First-principles data

When Ti₄InN₅ in C2, #5 is calculated with r2SCAN, the formation energy is -1.56 eV atom⁻¹.
When MoTiLiS₄ in Imma, #74 is calculated with r2SCAN, the calculated VBM–CBM gap is 0.15 eV.
When ZnMoN2 in R3m is calculated with the RPA on the bulk modulus (on r2SCAN's orbitals), the B_RPA is 270 GPa.
When a (110)-oriented CaSiO₃ surface in C2/c, #15 is calculated with r2SCAN, the valence band maximum below the vacuum level is 6.39 eV.
When MnLi₁₂O₇ in Pnma, #62 is calculated with r2SCAN+U, the E(lowest collinear) − E(spin spiral) is 5.7 meV per magnetic atom, the magnitude of the spin-spiral wave vector q is 429 ° per nm, the spin-spiral wavelength λ is 8 Å and the angle away from parallel or antiparallel alignment for the spiral's nearest rotating spins is 40 deg.
We ran r2SCAN on VO₂ in P4₂nm, #102 and found that its largest site-resolved magnetic moment is 0.85 μB, its μ_0M_s is 0.40 T, its magnitude of the spin polarization at the Fermi level is 100 % and its energetic preference for ferromagnetism over the lowest-lying alternative ordering is 74 meV per magnetic atom.
When Nb₄B in Cmcm, #63 is calculated with r2SCAN, the V/N is 15.8 Å³/atom.
When a (010)-oriented Rh₂Y₃Sb₃ surface in Cmcm, #63 is calculated with r2SCAN, the work function Φ is 3.12 eV.
We ran r2SCAN+rVV10 on Rh₃MnSb₄ in Pm, #6 and found that its largest site-resolved magnetic moment is 3.65 μB, its μ_0M_s is 0.00 T, its magnitude of the spin polarization at the Fermi level is 0.00 % and its energetic preference for ferromagnetism over the lowest-lying alternative ordering is -36 meV per magnetic atom.
We ran r2SCAN on GaLaO₂ in P2₁, #4 (spin polarization neglected) and found that its ρ_calc is 5.64 g/cm^3, its cohesive energy E_c is 5.73 eV atom⁻¹ and its DOS at E_F is 0.061 per eV per atom.
When Ni₃HgO₄ in P3̄m1, #164 (start: r²SCAN) is calculated with spin-polarised G0W0 from r2SCAN (with r2SCAN+U's spin-orbit coupling added), the conduction band edge spin splitting (r2SCAN+G0W0 with SOC) is 0.00 eV.
When Cu₃P₂O₈ in P2₁/c, #14 is calculated with r2SCAN (remark: the magnetic order is undecided), the largest site-resolved magnetic moment is 0.70 μB, the μ_0M_s is 0.00 T and the energetic preference for ferromagnetism over the lowest-lying alternative ordering is -8 meV per magnetic atom. In the lab, Cu3P2O8 (P-1) shows an ordered moment of 0.68 μB (for Cu).
When MoMg₃N₄ in C2, #5 is calculated with r2SCAN, the elastic shear modulus is 114 GPa and the Young modulus is 275 GPa.
When Ga₂Ni₃Ge in C2/m, #12 is calculated with r2SCAN, the formation energy is -0.31 eV atom⁻¹.
When Ba6Ni3Sc2IrO18 in R-3m is calculated with r2SCAN+U, the largest site-resolved magnetic moment is 1.10 μB, the μ_0M_s is 0.00 T and the energetic preference for ferromagnetism over the lowest-lying alternative ordering is -60 meV per magnetic atom.
We ran r2SCAN on a (111)-oriented Cu₄SiTe₄ surface in P222₁, #17 (remark: perhaps lowered by a distortion) and found that its surface energy is 0.15 J/m2.